DFT results

SnGeSi2O8 (space group Pm); DFT-PBE; computed band gap 2.02 eV
Li6PBi (space group P-6m2), -1.5% biaxial strain in the (0001) plane; DFT-PBE; lattice constant a 4.474 Å; lattice constant c 8.075 Å; density 3.340 g/cm³; mean distance to the nearest neighbour 2.550 Å; shortest distance from P to its first shell of neighbours 2.577 Å; longest distance from P to its first shell of neighbours 2.861 Å
cubic O2Th, +1.8% shear deformation between [001] and [110]; LAK; computed band gap 4.95 eV; vs expt.: unstrained O2Th (fluorite (cubic), Fm-3m): band gap 5.4 eV (single crystal, spectroscopic ellipsometry)
hexagonal As7Ni12Y2 (space group No. 174), under biaxial strain of -1% in the (0001) plane; DFT-PBE; computed band gap 0.00 eV